1. calcium ferrite-type magnesium aluminate: r²SCAN volume 8.6 Å³/atom [observed: MgAl2O4 (Fd-3m): volume 9.45 Å³/atom (diffraction)]
2. CsAg₃S₂ (C2/m): r²SCAN magnetic moment 0.00 μB/atom
3. Ga₂GeSe (I4̄2d): HSE06 magnetic moment 0.00 μB/atom
4. SrCu₂GeS₄ (P3₂21), gap: HSE06, wavelength: 589, thickness: 500: r2SCAN with independent particles and HSE06's gap spread of the onset of absorption between polarisations 0.24 eV, absorption coefficient at 589 nm 0.00 per μm, limiting solar efficiency of a film 500 nm thick 10.7 %, electronic permittivity by independent particles 6.15
5. FeCo₂ (P3̄m1): r²SCAN bulk modulus 201 GPa
6. BeSnAsP (Cc), (021) surface: r2SCAN+rVV10 surface energy 1.09 J/m2
7. Dy₃Mn₂Co₇ (R3̄m), (101̄0)-oriented surface: r²SCAN surface energy 1.83 J/m2
8. Mg₂In₂S₅ (P3̄m1): DD-RSH-CAM with spin-orbit coupling calculated excess of the least direct gap over the band gap by DD-RSH-CAM 0.00 eV